Calculated properties

Within DFT-r2SCAN, marcasite FeS2 (Pnnm) (remark: doubtful: it includes the strain energy of another functional's geometry) is found to have a ΔH$_{f}$ of -0.51 eV per atom. Experiment gives FeS2 (Pnnm) a formation enthalpy of -169.4 kJ/mol, or -0.5852 eV/atom (marcasite, 298 K).
Ni3Cu3Sn2 (Pmm2) was studied in vdW-DF, where its density of states within about 0.2 eV of the Fermi energy equals 0.519 states/eV per atom.
Within rSCAN, beta-tin Ge is found to have a density of states within about 0.2 eV of the Fermi energy of 0.368 states/eV per atom and an average v$_{F}$ of 14.25 10⁵ m/s.
Within DFT-PBEsol, Mo1 O6 Te1 (P4/mmm) (at 5 gigapascals) is found to have a cell volume per atom of 13.1 Å3/atom.
Within MACE-MPA-0 (machine-learned potential), PtNi7Ge7Si (Cm) is found to have a ΔH$_{f}$ of -0.34 eV per atom.
S3 Se1 W2 (Pmm2) (+2% [001] uniaxial strain) was studied in PBE+D3(BJ), where its cell volume per atom equals 18.3 Å3/atom.
MoSeTe (P-6m2) (+2% biaxial strain in the (0001) plane, other dimensions held) was studied in GW (G0W0@PBE) (remark: doubtful), where its calculated energy gap equals 0.64 eV.
Within PET-OMat-S (machine-learned potential), B2 WMo (Pm-3m) (started as P4/mmm) is found to have a cell volume per atom of 16.0 Å3/atom.
Within SCAN, Ag1 In1 S2 (I$\bar{4}$2d) (keeping the AgGaS$_{2}$ lattice) is found to have a calculated smallest valence-to-conduction band gap at the same k-point of 0.914 eV. In experiments on unstrained Ag1 In1 S2 (chalcopyrite, I-42d), the band gap is 1.9 eV (direct, at unspecified low temperature, electroreflectance).
Within DFT-PBE, an ultrathin sheet of Te2 V1 is found to have a work function Φ of 4.57 eV.
Within DFT-PBE, B1 NaBr (at 8 gigapascals) is found to have an a of 5.582 Å, a density ρ of 3.929 g/cc, a ⟨d$_{NN}$⟩ of 2.791 Å, a minimum distance from Br to its nearest neighbors of 2.791 Å, a largest Br–ligand distance in the first coordination shell of 2.791 Å and a ΔV/V$_{0}$ of -21.12 %. Experiment gives NaBr (Fm-3m) at ambient pressure a = 5.97 Å. Experiment gives NaBr (cubic, Fm-3m) at ambient pressure a density of 3.21 g/cm³ (293 K).
Within revTPSS, Cu2 Sb2 Sr1 (P4/nmm) (biaxial ε$_{∥}$ = -0.5%, (001) plane) is found to have a density of states within about 0.2 eV of the Fermi energy of 0.296 states/eV per atom.
h-BN (P63/mmc) (+0.5% biaxial strain in the (0001) plane) was studied in TPSS, where its average electron effective mass equals 0.52 mₑ.
Within DFT-PBEsol, Ca3 P1 Sb1 (Pmm2) (biaxial ε$_{∥}$ = -1.5%, (010) plane) (remark: doubtful: the gap is so narrow that the bands may be crossed or inverted) is found to have a calculated smallest valence-to-conduction band gap at the same k-point of 0.203 eV.
Within DFT-r2SCAN, an ultrathin sheet of CPH$_{6}$F is found to have a thickness t measured between outermost atomic centres of 2.543 Å, an a of 5.249 Å and a P-site bond length averaged over the 3 nearest neighbours of 1.443 Å.
O3 Sc2 (R$\bar{3}$m) was studied in PET-OMAD-S (machine-learned potential) (remark: doubtful: the cell is unstable against strain in DFT), where its elastic stiffness c11 equals 71.17 GPa, its elastic stiffness c12 equals 17.42 GPa, its elastic stiffness c13 equals -6.27 GPa, its elastic stiffness c33 equals 24.63 GPa and its elastic stiffness c44 equals -20.77 GPa.
Within DFT-PBEsol, Li1 Nb1 S3 (R$\bar{3}$c) is found to have a density ρ of 3.408 g/cc, a ⟨d$_{NN}$⟩ of 2.415 Å, an a of 6.402 Å, a cell parameter along the c axis of 16.15 Å and a S-site bond length averaged over the 3 nearest neighbours of 2.417 Å.
Within SevenNet-0 (machine-learned potential), Zn4Se3Te (P3m1) is found to have a G$_{Hill}$ of 18.41 GPa, a VRH-averaged elastic modulus E of 49.42 GPa, an elastic stiffness c11 of 77.39 GPa, an elastic stiffness c12 of 43.44 GPa, an elastic stiffness c13 of 33.85 GPa and an elastic stiffness c33 of 92.48 GPa.
Al1 Ga1 Sb2 (P3m1) was studied in DFT-PBEsol, where its elastic stiffness c33 equals 113.0 GPa, its elastic stiffness c44 equals 23.27 GPa, its Hill-averaged Poisson ratio equals 0.265, its estimated Vickers hardness (empirical correlation) equals 4.450 GPa, its polycrystalline P-wave velocity equals 4.334 km s⁻¹ and its transverse wave speed c$_{T}$ in a polycrystalline solid equals 2.449 km s⁻¹. In the lab, Al0.5Ga0.5Sb (alloy, F-43m) shows a Knoop hardness of 335 kgf/mm², or 3.29 GPa (polycrystal).
Within PBE+U, Cr2 O11 Ti4 (C2/m) is found to have a ΔH$_{f}$ of -2.97 eV per atom.
Ba1 O1 (P4/nmm) was studied in DFT-HSE06, where its calculated energy gap equals 4.72 eV. In the lab, Ba1 O1 (phase not stated) shows a band gap of 3.98 eV (2 K, direct, at X).
Bi1 Na1 S2 (Cmmm) was studied in DFT-r2SCAN, where its calculated energy gap equals 1.29 eV. When Bi1 Na1 S2 (alloy, Fm-3m) is measured, the band gap is 1.4 eV (nanostructure, optical absorption).
Within TPSS, CuPt-ordered InGaSb$_{2}$ (R3m) (biaxial ε$_{∥}$ = -1.2%, (0001) plane) is found to have a calculated energy gap of 0.00 eV. Experimentally, unstrained Ga0.5In0.5Sb (alloy, F-43m) has a band gap of 0.43 eV.
Cu2 La1 P1 S2 (I4/mmm) was studied in MACE-MPA-0 (machine-learned potential), where its lowest ω$_{opt}$(Γ) (< 0 if imaginary) equals -26.38 1/cm.
Within DFT-PBEsol, wurtzite SiGe (P63mc) (-2.4% biaxial strain in the (0001) plane) is found to have a cell volume per atom of 20.4 Å3/atom.
Si4C3Ge (P3m1) (at 4.5 GPa) was studied in rev-vdW-DF2, where its a equals 3.016 Å, its cell parameter along the c axis equals 12.78 Å, its density ρ equals 3.646 g/cc, its ⟨d$_{NN}$⟩ equals 1.940 Å, its minimum distance from Si to its nearest neighbors equals 1.856 Å and its largest Si–ligand distance in the first coordination shell equals 1.893 Å.
Within SevenNet-0 (machine-learned potential), Ba2 Fe1 Mn1 O6 (P4/mmm) is found to have an elastic stiffness c44 of 75.88 GPa, a Hill-averaged Poisson ratio of 0.303, a polycrystalline P-wave velocity of 5.732 km s⁻¹, a transverse wave speed c$_{T}$ in a polycrystalline solid of 3.045 km s⁻¹ and a Debye temperature (elastic) of 430.1 K.
O6 Ru1 Sn1 Sr2 (P4/mmm) was studied in MACE-MPA-0 (machine-learned potential) (remark: not the ground state), where its lowest ω$_{opt}$(Γ) (< 0 if imaginary) equals 45.30 1/cm.
Hf3 Nb1 O8 (C222) was studied in SevenNet-l3i5 (machine-learned potential), where its lowest ω$_{opt}$(Γ) (< 0 if imaginary) equals 85.16 1/cm.
Within DFT-PBEsol, Cu1 O4 Y2 (I4/mmm) (keeping the Gd$_{2}$CuO$_{4}$ lattice) is found to have a density of states within about 0.2 eV of the Fermi energy of 0.099 states/eV per atom.
An ultrathin sheet of Br2 Hf1 N2 Zr1 (ε$_{yy}$ = +6%, other strain components zero, y in-plane and ⊥ shortest lattice vector) was studied in DFT-PBE (remark: doubtful), where its ionization energy equals 6.22 eV.
Within DFT (LDA), Ge1 In6 S1 (P$\bar{6}$m2) is found to have a cell volume per atom of 28.8 Å3/atom.